Computed values

According to MACE-MPA-0 (machine-learned potential), BaB2ZrS3O3 (P1) has a B0 of 59 GPa.

As measured, unstrained Fe3Ge (Pm-3m) has an ordered moment of 2.2 μB (for Fe, magnetization and Mossbauer spectroscopy). At the DFT-r2SCAN level, Fe3Ge (Fm-3m) (-2.4% uniaxial strain along [111]) shows a density of states N(E) averaged over approximately EF ± 0.2 eV of 0.751 states/eV per atom, an average Fermi velocity of 3.638 10⁵ m/s, a spin polarization around the Fermi energy of -49.33 %, a largest single-site spin moment (m_max) of 2.704 Bohr magnetons, a strain energy Es of 5.089 meV/atom and a uniaxial stress (+ tensile, − compressive) of -6.227 GPa.

According to DFT-PBEsol, HfFeNiSi2 (I-4m2) has a density of states N(E) averaged over approximately EF ± 0.2 eV of 0.576 states/eV per atom, a G_VRH of 105.4 GPa, a Hill-averaged Young's modulus of 268.7 GPa, an elastic tensor component C11 of 304.5 GPa, an elastic tensor component C12 of 140.4 GPa and an elastic tensor component C13 of 141.2 GPa.

According to HSEsol, Ta5Fe (P4/mmm) (-1.2% biaxial strain in the (100) plane) has a magnetic moment per atom of 0.1 μ_B/atom.